{"compound": "Cu₂Co₃MnO₈", "space_group": "P4₃32", "method": "HSE06", "calculated bandgap energy [eV]": 0.00}
{"compound": "CaCrO₄", "space_group": "Cmcm", "method": "r2SCAN", "electric field gradient Vzz at Ca [×10²¹ V/m²]": -2.07, "EFG asymmetry parameter η at the Ca site": 0.89, "magnitude of the Ca quadrupole coupling constant [MHz]": 2.04, "max. NQR freq. (Ca) [MHz]": 0.400, "electric field gradient Vzz at Cr [×10²¹ V/m²]": 0.61, "EFG asymmetry parameter η at the Cr site": 0.68, "measured": "CaCrO4 (I41/amd): quadrupole coupling 0.96 MHz (for Ca, for ⁴³Ca, by solid-state nuclear magnetic resonance, on a powder)"}
{"compound": "CoIr₇", "space_group": "Fm3̄m", "method": "r2SCAN", "Drude plasma frequency [eV]": 8.25, "RMS Fermi velocity [×10⁵ m/s]": 6.81, "ρ0λ product [×10⁻¹⁶ Ω m²]": 5.32, "spin polarization of the current [%]": 1}
{"compound": "NpHCl₂", "space_group": "P6₃/mmc", "method": "r2SCAN+rVV10", "absolute local spin moment on Np including SOC [Bohr magnetons]": 3.16}